tetragonal SrLaZr$_{2}$O$_{6}$ [#121] by HSE06 → density of states within about 0.2 eV of the Fermi level 0.266 states/eV per atom
tetragonal HfVAl$_{2}$ [#123] by HSE06 → density of states within about 0.2 eV of the Fermi level 0.516 states/eV per atom, mean Fermi velocity 4.016 10⁵ m/s, shear modulus (Hill average) 79.15 GPa, Young's modulus (Hill average) 197.4 GPa, elastic constant C11 260.7 GPa, elastic constant C12 53.40 GPa
monoclinic Mg$_{2}$AgZn$_{2}$Hg [#12], (001) in-plane biaxial strain of +1.5% by r2SCAN → density of states within about 0.2 eV of the Fermi level 0.258 states/eV per atom, mean in-plane stress, positive in tension 2.181 GPa
Rh3Ru [Pm-3m], on the lattice of Rh3Co by OFR2 → density of states within about 0.2 eV of the Fermi level 1.104 states/eV per atom, mean Fermi velocity 5.536 10⁵ m/s
ordered MoS0.5Se0.5Te [Pm, No. 6], in the Ti2SSeTe2 lattice by rSCAN → density of states within about 0.2 eV of the Fermi level 0.431 states/eV per atom
hexagonal Ti$_{2}$HfC [#194], same cell size and shape as Ti$_{2}$AlC by HSE06 → density of states within about 0.2 eV of the Fermi level 0.434 states/eV per atom
La2Rh3Ge [R-3m] by OFR2 → density of states within about 0.2 eV of the Fermi level 0.508 states/eV per atom
ZrRu2Si2 [I4/mmm] by PBEsol → density of states within about 0.2 eV of the Fermi level 0.434 states/eV per atom, shear modulus (Hill average) 84.14 GPa, Young's modulus (Hill average) 221.8 GPa, elastic constant C11 306.4 GPa, elastic constant C12 151.4 GPa, elastic constant C13 150.0 GPa
tetragonal Y$_{3}$ScIr$_{4}$ [#123] by LDA (VWN) → density of states within about 0.2 eV of the Fermi level 0.341 states/eV per atom
tetragonal YSc$_{3}$Pd$_{4}$ [#123] by HSE06 → density of states within about 0.2 eV of the Fermi level 0.495 states/eV per atom
monoclinic ZrNbVN$_{3}$ [#8] by PBEsol → density of states within about 0.2 eV of the Fermi level 0.517 states/eV per atom, shear modulus (Hill average) 172.3 GPa, Young's modulus (Hill average) 432.4 GPa, Drude plasma energy (mean over directions) 2.837 eV, resistivity times mean free path, ρλ (mean over directions) 16.89 10⁻¹⁶ Ω m², Poisson's ratio (Hill average) 0.254
Ca2Sn2SiP [P4mm] by mBEEF → density of states within about 0.2 eV of the Fermi level 0.362 states/eV per atom
cubic MnPb [#198] by AM05 → density of states within about 0.2 eV of the Fermi level 0.938 states/eV per atom, spin polarisation near the Fermi level -49.99 %, largest spin moment on one atom 3.732 μB
hexagonal Ru$_{2}$Pt [#187] by PBEsol+SOC → density of states within about 0.2 eV of the Fermi level 1.035 states/eV per atom
trigonal Ti$_{2}$N$_{2}$Se [#164] by TASK → density of states within about 0.2 eV of the Fermi level 0.090 states/eV per atom
trigonal Ni$_{2}$In$_{3}$ [#164], +0.8% strain applied along the [11$\bar{2}$0] axis by AM05 → density of states within about 0.2 eV of the Fermi level 0.341 states/eV per atom
rhombohedral CaLuTeSe [#160] by TPSS → density of states within about 0.2 eV of the Fermi level 0.380 states/eV per atom, mean Fermi velocity 5.925 10⁵ m/s
tetragonal LaRuCoB$_{2}$ [#119] by PBEsol → density of states within about 0.2 eV of the Fermi level 0.332 states/eV per atom, shear modulus (Hill average) 69.56 GPa, Young's modulus (Hill average) 177.6 GPa, elastic constant C11 283.8 GPa, elastic constant C12 101.7 GPa, elastic constant C13 70.26 GPa
orthorhombic ordered Sn$_{0.5}$Ge$_{2.5}$C [#35], pressure: 4 GPa by PBEsol (remark: doubtful: the cell's symmetry or starting geometry may have kept it from a lower structure) → density of states within about 0.2 eV of the Fermi level 0.217 states/eV per atom
orthorhombic CrIr$_{5}$ [#65], same cell size and shape as CrCu$_{5}$ by SOGGA → density of states within about 0.2 eV of the Fermi level 0.732 states/eV per atom
tetragonal ZrNi$_{2}$P$_{2}$ [#139] by optPBE-vdW → density of states within about 0.2 eV of the Fermi level 0.445 states/eV per atom
hexagonal silicon carbide (SiC) [#194] by r2SCAN → density of states within about 0.2 eV of the Fermi level 0.088 states/eV per atom, energy relative to the P63mc structure 860.6 meV/atom
orthorhombic La$_{3}$SnN [#44] by HSE06 → density of states within about 0.2 eV of the Fermi level 0.499 states/eV per atom
tetragonal Pt$_{4}$NbV$_{3}$ [#139] by PBEsol → density of states within about 0.2 eV of the Fermi level 0.661 states/eV per atom, shear modulus (Hill average) 151.5 GPa, Young's modulus (Hill average) 381.8 GPa, elastic constant C11 551.5 GPa, elastic constant C12 79.40 GPa, elastic constant C13 168.1 GPa
hexagonal BaPtSb [#187] by BLYP → density of states within about 0.2 eV of the Fermi level 0.752 states/eV per atom, mean Fermi velocity 4.036 10⁵ m/s
cubic Zr$_{3}$Sb [#221] by r2SCAN → density of states within about 0.2 eV of the Fermi level 1.267 states/eV per atom, mean Fermi velocity 3.158 10⁵ m/s, Drude plasma energy (mean over directions) 4.621 eV, resistivity times mean free path, ρλ (mean over directions) 9.454 10⁻¹⁶ Ω m²
LaScCu2Ga2 [P-3m1], at 3 GPa by HSE06 → density of states within about 0.2 eV of the Fermi level 0.402 states/eV per atom
tetragonal IrNiSn$_{4}$ [#123], same cell size and shape as CoNiSn$_{4}$ by HSE06 → density of states within about 0.2 eV of the Fermi level 0.229 states/eV per atom
cubic Li$_{6}$Ag$_{2}$B [#225], same cell size and shape as Pd$_{6}$Ag$_{2}$B by rev-vdW-DF2 → density of states within about 0.2 eV of the Fermi level 0.400 states/eV per atom
trigonal LuNi$_{2}$P$_{2}$ [#164] by PBEsol → density of states within about 0.2 eV of the Fermi level 0.741 states/eV per atom, Drude plasma energy (mean over directions) 4.906 eV, Drude plasma energy (in the basal plane) 4.994 eV, Drude plasma energy (along c) 4.726 eV, resistivity times mean free path, ρλ (mean over directions) 10.24 10⁻¹⁶ Ω m², resistivity times mean free path, ρλ (in the basal plane) 9.731 10⁻¹⁶ Ω m²
rhombohedral SrNiAuZn [#160], same cell size and shape as SrNiCuZn by PBEsol → density of states within about 0.2 eV of the Fermi level 0.403 states/eV per atom, mean Fermi velocity 5.518 10⁵ m/s
orthorhombic ScFeO$_{3}$ [#38] by PBEsol+SOC (remark: not the ground state) → density of states within about 0.2 eV of the Fermi level 0.391 states/eV per atom, largest spin moment on one atom 3.469 μB, largest orbital moment on one atom, in size 0.056 μB; vs lab value: ScFeO3 (R3c): ordered moment = 3.71 μB (for Fe, 5 K, neutron powder diffraction)